DFT results

formula	symmetry	system	method	calculated bandgap [eV]	experiment
Ca4N2HCl	R-3m	-	TASK	3.46	-
NaCl2	I4/mmm	-	HSE06	4.24	-
SrAl2S4	I422	-0.8% (110) biaxial strain	HSE06	4.94	-
ScNbO4	C2/m	+2.4% biaxial strain in the (001) plane	HSE06	4.78	ScNbO4 (P2/c): optical gap = 4.8 eV (from a fit with excitons, not a Tauc plot, at room temperature, by diffuse reflectance, on a powder)
CaLaPd2Sb2	P-3m1	-	HSE06	0.00	-
InTaO4	I4_1/a	-	HSE06	4.24	-
Zn2SeCl2	P-3m1	at the lattice parameters of Zn2SCl2	M06-SX	1.60	-
ordered AlP0.5Sb0.5	R3m	under biaxial strain of +2.4% in the (0001) plane, other dimensions fixed	LC-ωPBE	5.40	-
InBiS3	C2/m	-	HSE06+D3(BJ)	2.05	InBiS3 (Pnma): band gap = 1.3 eV (film, 500 nm, optical absorption)
In5GaSb6	P3m1	-	HSE06	0.00	-
Rb2PtSe2	Immm	+1.2% (100) biaxial strain	B3LYP	2.32	-
BaZn2Bi2	Fmmm	-	HSE06	0.00	-
Al3B3As4Sb2	P3m1	-1.5% (0001) biaxial strain	SG4	0.00	-
CrNi2	Immm	at the lattice parameters of MoNi2	HSE06	0.00	-
ordered HfSnTe2.5S1.5	P1	-	HSE06+D3(BJ)	0.27	-
ordered In0.25Ga0.5Al0.25As	R3m	-	HSE06	0.89	-